Computed values

VW2GeSi5 (space group Fmm2)
functional: PET-MAD-S 1.6 (machine-learned potential)
volume: 13.3 Å³ per atom

Sc8As4SbPSe2 (space group C2/m, #12)
functional: DFT-PBEsol
volume: 20.2 Å³ per atom

YNi4Sn6 (space group I-42m, #121)
functional: DFT-PBEsol
volume: 19.0 Å³ per atom

Al2Zr2TeSe (space group P4mm, #99)
functional: DFT (r2SCAN)
volume: 22.0 Å³ per atom

AuAg4 (space group I4/m, #87)
functional: EAM (force field)
volume: 16.9 Å³ per atom

Ir5RhCo8 (space group C2, #5)
functional: DFT (r2SCAN)
remark: doubtful
volume: 12.5 Å³ per atom

LaC8 (space group P6/mmm)
functional: DFT (r2SCAN)
volume: 11.3 Å³ per atom

ScZrSnC (space group P-6m2, #187)
functional: DFT (r2SCAN)
volume: 18.1 Å³ per atom

VPt2S3Se3 (space group Cm, #8)
functional: r²SCAN+D3(BJ)
volume: 19.8 Å³ per atom

SmCo2Si2 (space group I4/mmm, #139)
functional: DFT (r2SCAN)
volume: 15.2 Å³ per atom

Pt7Ag5 (space group C2/m)
functional: MACE-MPA-0 (machine-learned potential)
volume: 16.2 Å³ per atom

FeCoNi6 (space group Fm-3m, #225)
functional: EAM (force field)
volume: 11.0 Å³ per atom

zincblende aluminium nitride
functional: r²SCAN0
volume: 10.3 Å³ per atom
experiment: AlN (P63mc): volume 10.43 Å³/atom (diffraction)

CsKIn2F6 (space group R3, #146)
functional: hybrid DFT (HSE06)
volume: 20.4 Å³ per atom

AuAg4In (space group P3m1, #156)
functional: PET-OMat-S (machine-learned potential)
volume: 18.9 Å³ per atom

AgTlS2 (space group I-42d, #122)
functional: DFT-PBEsol
volume: 24.9 Å³ per atom

InAl3P4 (space group Pmm2, #25)
functional: GFN1-xTB (tight binding)
volume: 22.7 Å³ per atom

Sc3Ga4AlAs8 (space group Pm, #6)
functional: DFT (r2SCAN)
volume: 25.1 Å³ per atom

ZrW2 (space group P63/mmc, #194)
functional: HISS
volume: 18.4 Å³ per atom
experiment: ZrW2 (Fd-3m): volume 18.36 Å³/atom (diffraction)

Ag2Al (space group C2/c, #15)
functional: r²SCAN+rVV10
volume: 16.2 Å³ per atom

SrAg2SiTe3Se (space group P1, #1)
functional: DFT-PBEsol
volume: 27.8 Å³ per atom

rocksalt cadmium(II) telluride (space group Fm-3m, #225)
functional: DFT (LDA)
volume: 25.9 Å³ per atom
experiment: CdTe (F-43m): volume 34.01 Å³/atom (diffraction)

Ru2GeSn (space group P4/mmm)
functional: DFT-PBEsol
volume: 14.9 Å³ per atom

A15 V3Pt
functional: rev-vdW-DF2
volume: 13.7 Å³ per atom
experiment: volume 13.95 Å³/atom (diffraction)